{"formula": "MgCd6ZnS8", "sg": "P-42m", "case": "at 2 GPa", "xc": "HSE06 hybrid DFT", "mean atomic volume [Å³/atom]": 23.6}
{"formula": "CdF6Hf", "sg": "R-3, no. 148", "case": "pressurized to 6 GPa", "xc": "r²SCAN+rVV10", "mean atomic volume [Å³/atom]": 13.0}
{"formula": "Cl6CsFeMn", "sg": "P-31c, no. 163", "xc": "MACE-MPA-0 (machine-learned potential)", "remark": "not the ground state", "mean atomic volume [Å³/atom]": 32.7}
{"formula": "Cd2MgP2", "sg": "P-3m1, no. 164", "xc": "DFT (PBEsol)", "mean atomic volume [Å³/atom]": 20.1}
{"formula": "Cd4Ge3Sr", "sg": "P4/mmm, no. 123", "xc": "optB88-vdW", "mean atomic volume [Å³/atom]": 24.6}
{"formula": "MgRu2Ta", "sg": "P4/mmm, no. 123", "xc": "optPBE-vdW", "mean atomic volume [Å³/atom]": 15.7}
{"formula": "NbSTe", "sg": "Cm", "case": "at 1.5 GPa", "xc": "r²SCAN+rVV10", "mean atomic volume [Å³/atom]": 22.9}
{"formula": "C3Y4", "sg": "R-3m, no. 166", "case": "pressurized to 4 GPa", "xc": "r2SCAN meta-GGA", "mean atomic volume [Å³/atom]": 18.7}
{"formula": "HgSeSnTe", "sg": "P63mc, no. 186", "case": "pressurized to 1.5 GPa", "xc": "DFT-LDA", "mean atomic volume [Å³/atom]": 29.1}
{"formula": "CaSe2Zn", "sg": "I-42d, no. 122", "xc": "PBEsol0", "mean atomic volume [Å³/atom]": 24.9}
{"formula": "36H-CSi", "sg": "P3m1, no. 156", "measured": "volume = 10.33 Å³/atom (diffraction)", "xc": "r2SCAN meta-GGA", "mean atomic volume [Å³/atom]": 10.3}
{"formula": "hexagonal diamond Si", "sg": "P63/mmc, no. 194", "measured": "Si (Fd-3m): volume = 20.02 Å³/atom (298 K, diffraction)", "xc": "PET-OMAD-S (machine-learned potential)", "mean atomic volume [Å³/atom]": 20.0}